Calculated properties

crystal & symmetry & system & method & remark & atomic volume [Å³ per atom] & experiment \\
\hline
GaAlN2 & P3m1 & +2% uniaxial strain along [0001] & MS2 & - & 11.3 & - \\
Fe3VN & No. 123 & -0.5% biaxial strain parallel to (110) & GGA-PBEsol & doubtful & 10.2 & - \\
SC16 GaAs & No. 205 & under an applied pressure of 6 GPa & PET-OMAD-S (machine-learned potential) & - & 19.2 & GaAs (F-43m) at ambient pressure: volume = 22.59 Å³/atom (diffraction) \\
Al2YLaO6 & No. 121 & +3% biaxial strain parallel to (001) & GGA-PBE & - & 11.2 & - \\
Bi4P2Te5Se & No. 156 & +1% biaxial strain parallel to (10-10) & GGA-PBEsol & - & 29.3 & - \\
AlGa7P6Sb2 & No. 6 & -1% biaxial strain parallel to (001) & MACE-MPA-0 (machine-learned potential) & - & 22.8 & - \\
MgGeN2 & No. 156 & - & r²SCAN+rVV10 & - & 11.9 & - \\
AgPt7 & Fm-3m & - & GGA-PBEsol & - & 15.1 & - \\
ordered Sn0.5Si0.5S2 & No. 5 & - & SevenNet-l3i5 (machine-learned potential) & - & 29.1 & - \\
WV4TaC6 & No. 174 & -0.8% biaxial strain parallel to (0001) & GGA-PBEsol & - & 9.6 & - \\
AlGaAsSb & No. 156 & -0.5% biaxial strain parallel to (0001) & GGA-PBE & - & 26.8 & - \\
La2SSe2 & No. 187 & -1% biaxial strain parallel to (10-10) & r²SCAN & - & 34.6 & - \\
AlGaInSb3 & No. 44 & under uniaxial strain of +0.5% in the [001] direction & PET-MAD-S 1.6 (machine-learned potential) & - & 31.1 & - \\
Au3RbS2 & No. 12 & - & GGA-PBE & - & 29.8 & - \\
rhombohedral BiFeO3 & R3c & -1.5% biaxial strain in the (0001) plane & SevenNet-0 (machine-learned potential) & - & 12.6 & unstrained BiFeO3 (R3c): volume = 12.48 Å³/atom (diffraction) \\
spinel Cr2CdS4 & No. 227 & - & r²SCAN & - & 19.4 & volume = 19.05 Å³/atom (diffraction) \\